First-principles data

tetragonal La3Ge4Br (space group P-4m2) by r2SCAN+rVV10 → degree of current spin polarization (negative when minority-spin dominated) 0.0 %, root-mean-square Fermi speed ⟨v_F²⟩^(1/2) 3.65 10⁵ m/s, ħω_p (minimum over directions) 0.47 eV, bulk resistivity times mean free path, ρ0λ 69.7 10⁻¹⁶ Ω m², resistivity–mean free path product along the most favorable axis 47.9 10⁻¹⁶ Ω m², ρ0λ along the worst transport axis 757.8 10⁻¹⁶ Ω m²
TaVN2 (space group P-6) by r2SCAN meta-GGA (remark: the magnetic order is undecided) → maximum local magnetic moment 0.20 μ_B, Js 0.00 T, absolute value of the spin polarization at EF 0.0 %, energy gain of the FM state over the most stable alternative spin configuration -1 meV per magnetic atom
TcRh2 (space group P63/mmc) by r2SCAN meta-GGA → mass density 12.10 g/cm³, decomposition energy (negative if stable) 58 meV/atom, atomization energy per atom 5.83 eV/atom, N(EF) 1.09 per eV per atom
monoclinic HgLi2Se2 (space group C2/m) by HSE06 hybrid DFT → theoretical minimum direct energy gap 2.74 eV
trigonal MoAsTe2 (space group P-3m1) by r2SCAN, averaged at 300 K → direction-averaged hole mass 2.16 m_e
Li9Lu (space group R-3m), no spin by r2SCAN meta-GGA → theoretical band-gap energy 0.00 eV
Mg2In (space group P-62m) by r2SCAN meta-GGA → Drude plasma frequency calculated with r2SCAN 6.18 eV, r2SCAN electron-phonon resistivity at 77 K in the Ziman approximation 2.60 μΩ cm, r2SCAN relative temperature coefficient of the electron-phonon resistivity, d(ln ρ)/dT, at 300 K 0.35 % per K, Drude momentum relaxation time at T = 300 K calculated with r²SCAN 9.7 fs, ratio of the largest to the smallest principal resistivity calculated with r2SCAN 1.63, electrical resistivity due to phonon scattering at 300 K in the direction of highest conductivity, calculated with r²SCAN 9.80 μΩ cm
orthorhombic CuAgS (space group Cmcm) by r2SCAN meta-GGA → atomic volume 18.3 A^3/atom; vs observed: volume = 18.00 Å³/atom (diffraction)
hexagonal Hg5Na3Sb (space group P6_3/mcm) by r2SCAN meta-GGA → atomic volume 25.4 A^3/atom
tetragonal W2LaCsO8 (space group P4/nnc) by r2SCAN meta-GGA → ε∞ 3.31, min. optical phonon freq. (Γ point) 45 cm-1, highest phonon frequency at Γ with the non-analytical term correction 963 cm-1
trigonal ZnSr6H12Br2 (space group P-3) by r2SCAN meta-GGA → magnetization M 0.00 Bohr magnetons per atom
orthorhombic CaKF3 (space group Cmcm), temperature: 300 by r2SCAN meta-GGA → relative weight of four-phonon processes in the scattering of heat-conducting phonons at 300 K (r2SCAN Boltzmann transport) 22 %, mean free path above which phonons carry half of the heat at 300 K (Boltzmann transport, r²SCAN) 4.0 nm